crystal  space group  system  functional  remark  result  experimental value
B2 cesium iodide  -  -  rev-vdW-DF2  without LO-TO splitting  ω_max(Γ) 63 1/cm  highest zone-centre phonon 63.71 cm⁻¹ (measured phonon dispersion)
cesium tin iodide (CsSnI3)  Pnma, #62  -  BLYP  it relaxed far from the starting structure  V/N 52.9 Å³ per atom  volume 43.59 Å³/atom (300 K, diffraction)
barium manganite (BaMnO3)  P63mc, #186  -  DFT-r2SCAN  -  cohesive energy (Ec) 5.36 eV atom⁻¹  -
O3-LiVO2  -  -  LAK  -  V/N 9.1 Å³ per atom  -
NaSb  P21/c  on the r2SCAN+rVV10 structure  G₀W₀@r2SCAN  -  calculated electronic band gap 1.12 eV  band gap 0.82 eV
AlB2-type uranium diboride  -  -  revPBE+D3  -  spin magnetic moment μS on the uranium atom 0.00 μ_B  -
tetragonal potassium superoxide  -  -  optB88-vdW  -  V/N 16.5 Å³ per atom  volume 18.16 Å³/atom (diffraction)
Ti2CS MAX phase  -  -  MS2  -  longitudinal sound velocity 9.06 km/s; transverse sound speed cT 5.55 km/s; Debye temperature TD 786 K  longitudinal speed of sound 8180 m/s (polycrystal), transverse speed of sound 5248 m/s (polycrystal), Debye temperature 745 K (hexagonal 211 MAX phase, ceramic, 300 K, from elastic constants, ultrasonic time-of-flight)
aluminum molybdate (Al2Mo3O12)  P21/c, #14  -  HSE06+D3  D3 may have made this false  calculated direct band gap 5.53 eV  -
rocksalt silver chloride  -  at the r²SCAN equilibrium geometry  r2SCAN with independent particles and G0W0's gap, at 589 nm  -  refr. index 2.08; optical birefringence 0.000  refractive index 2.071 (chlorargyrite, at 589 nm)
defect chalcopyrite zinc thiogallate  -  -  DFT-PBE  -  V/N 21.6 Å³ per atom  -
silver indium telluride (AgInTe2)  I-42d, #122  based on the r²SCAN-rVV10 crystal structure  LC-ωPBE  -  calculated electronic band gap 5.25 eV  band gap 1.0 eV (bulk)